Simulation summary

Q: What does PET-MAD-S 1.6 (machine-learned potential) give for RhW in #123 (remark: without LO-TO splitting)?
A: The top zone-centre optical mode is 195 cm-1.

Task: estimate the MACE-MPA-0 (machine-learned potential) result for HfCoO₃ in #161 (remark: without LO-TO splitting).
Answer: top zone-centre optical mode 715 cm-1

When InAs (P63mc) is measured, the highest zone-centre phonon is 217.2 cm⁻¹ (nanostructure, 78 K, Raman scattering).
Q: What does DFT-PBEsol give for wurtzite InAs in #186 (remark: without LO-TO splitting)?
A: The top zone-centre optical mode is 211 cm-1.

Q: What does PET-OMAD-S (machine-learned potential) give for Na₂O in #224 (same cell size and shape as Ag₂O) (remark: without LO-TO splitting)?
A: The top zone-centre optical mode is 594 cm-1.

Q: What does PET-OMat-S (machine-learned potential) give for Sn₂AuCu₂Pd in #107 (remark: without LO-TO splitting)?
A: The top zone-centre optical mode is 182 cm-1.

Q: What does DFT-PBEsol give for a sheet of NbS₂ (in-plane strain: +2%, biaxial) (remark: without LO-TO splitting)?
A: The top zone-centre optical mode is 375 cm-1.

In the lab, Si0.5Ge0.5 (diamond-type random alloy, Fd-3m) shows a highest zone-centre phonon of 490 cm⁻¹ (film, 300 K, Raman scattering).
Q: What does GFN1-xTB (tight binding) give for ordered Si₀.₅Ge₀.₅ in #187 (under biaxial strain of -1% in the (101̄0) plane) (remark: without LO-TO splitting)?
A: The top zone-centre optical mode is 394 cm-1.

Measurements on CsCl (Pm-3m) find a highest zone-centre phonon of 101 cm⁻¹ (film, far-infrared transmission).
Q: What does DFT-PBEsol give for CsCl in #216 (remark: without LO-TO splitting)?
A: The top zone-centre optical mode is 111 cm-1.

In the lab, unstrained GaN (F-43m) shows a highest zone-centre phonon of 552 cm⁻¹.
Q: What does PW91 give for zinc blende GaN in #216 (under biaxial strain of -1.2% in the (110) plane) (remark: without LO-TO splitting)?
A: The top zone-centre optical mode is 578 cm-1.

Q: What does DFT-r2SCAN give for C15 Pd₂Ca (P = 3 GPa) (remark: without LO-TO splitting)?
A: The top zone-centre optical mode is 266 cm-1.

As measured, PbS (Fm-3m) has a highest zone-centre phonon of 65.04 cm⁻¹ (300 K, zone-centre TO phonon).
Task: estimate the PET-OMat-S (machine-learned potential) result for galena (PbS) (remark: without LO-TO splitting).
Answer: top zone-centre optical mode 41 cm-1

Q: What does DFT-PBEsol give for ZrAl₂BaO₆ in #155 (remark: without LO-TO splitting)?
A: The top zone-centre optical mode is 750 cm-1.

When unstrained TiPbO3 (tetragonal perovskite, P4mm) is measured, the highest zone-centre phonon is 626.8 cm⁻¹ (ceramic, 300 K, unpolarised Raman).
Task: estimate the DFT-PBEsol result for macedonite (TiPbO₃) (+1.6% axial strain in the [110] direction) (remark: without LO-TO splitting).
Answer: top zone-centre optical mode 629 cm-1

Q: What does DFT-PBE give for InBP₂ in #160 (same cell size and shape as GaBP₂) (remark: without LO-TO splitting)?
A: The top zone-centre optical mode is 812 cm-1.

Q: What does SevenNet-0 (machine-learned potential) give for a sheet of ZrNCl (in-plane uniaxial ε = +1.5%, ⊥ shortest lattice translation, other dimensions kept constant) (remark: without LO-TO splitting)?
A: The top zone-centre optical mode is 537 cm-1.

When SnBaO3 (cubic perovskite, Pm-3m) is measured, the highest zone-centre phonon is 723 cm⁻¹ (single crystal, LO3 mode, flux-grown, far-IR spectroscopy).
Q: What does DFT-PBEsol give for perovskite SnBaO₃ (+1.5% strain along [110], no Poisson relaxation) (remark: without LO-TO splitting)?
A: The top zone-centre optical mode is 605 cm-1.